DFT results

LDA gives copper telluride (Cu₃Te₂) (P3̄m1) an average volume per atom of 18.7 A^3/atom. HSE06 predicts that cobalt boride (CoB₂) (Pmmn) has an average volume per atom of 7.6 A^3/atom. PBEsol predicts that hafnium niobium nitride (HfNb₂N₃) (P6̄m2) has an average volume per atom of 10.7 A^3/atom. r2SCAN predicts that LiMgTlO3 (Imm2) has an average volume per atom of 11.1 A^3/atom. r²SCAN0 predicts that gallium aluminum nitride (GaAlN₂) (P4/mmm) (at 3 GPa) has an average volume per atom of 8.6 A^3/atom. SCAN+rVV10 gives Mg4TaNbN6 (Cm) an average volume per atom of 13.0 A^3/atom. HISS+SOC gives zinc cadmium sulfide (Zn₃CdS₄) (Amm2) an average volume per atom of 21.9 A^3/atom. PET-OMat-S+D3(BJ) (machine-learned potential) predicts that Sr₄Sb₂O (I4mm) has an average volume per atom of 30.0 A^3/atom. r2SCAN gives Ga2AlNP2 (Imm2) (-3% biaxial strain in the (001) plane) an average volume per atom of 16.2 A^3/atom. PET-OMat-S (machine-learned potential) predicts that intermetallic Ti₃RuCd₂ (P4/mmm) has an average volume per atom of 17.6 A^3/atom. AM05 predicts that zirconium silicide (Zr₂Si) (I4/mcm) (+1.6% biaxial strain in the (001) plane) has an average volume per atom of 19.3 A^3/atom. When unstrained Zr2Si (I4/mcm) is measured, the volume is 19.39 Å³/atom (diffraction). PET-MAD-S 1.6 (machine-learned potential) predicts that Cu₂HgGeSSe₃ (Cm) has an average volume per atom of 22.4 A^3/atom. MACE-MPA-0 (machine-learned potential) predicts that Mg4IrAuIn2 (P-6m2) has an average volume per atom of 20.5 A^3/atom. HSE06 predicts that In₃Ga₂As₂Bi₃ (R3m) has an average volume per atom of 31.8 A^3/atom. rVV10 gives Au₂P₂SeS₃ (Cm) an average volume per atom of 23.3 A^3/atom. PBEsol gives orthorhombic BeSiN2 (Pna21) an average volume per atom of 8.3 A^3/atom. In experiments on BeSiN2 (Pna21), the volume is 8.36 Å³/atom (diffraction). r2SCAN gives rubidium lanthanum tin bromide (RbLaSnBr₆) (P312) an average volume per atom of 41.8 A^3/atom. HSE06 predicts that AuGeAs (P3m1) has an average volume per atom of 19.2 A^3/atom. SCAN+rVV10 predicts that intermetallic LaPtNiAl (R3m) has an average volume per atom of 19.3 A^3/atom. vdW-DF2 predicts that Ag2CdSnSTe3 (Cm) (-3% uniaxial strain along [010]) has an average volume per atom of 35.0 A^3/atom. WC gives intermetallic Li₅Pt (P4/mmm) an average volume per atom of 16.3 A^3/atom. PBEsol gives ZrSi2N4 (R3m) an average volume per atom of 10.4 A^3/atom. CAM-B3LYP predicts that potassium lutetium sulfide (KLuS₂) (P3̄m1) has an average volume per atom of 25.5 A^3/atom. When KLuS2 (R-3m) is measured, the volume is 24.61 Å³/atom (301 K, diffraction). GAM gives La2YO3 (P-3m1) (-1.2% biaxial strain in the (0001) plane) an average volume per atom of 16.5 A^3/atom.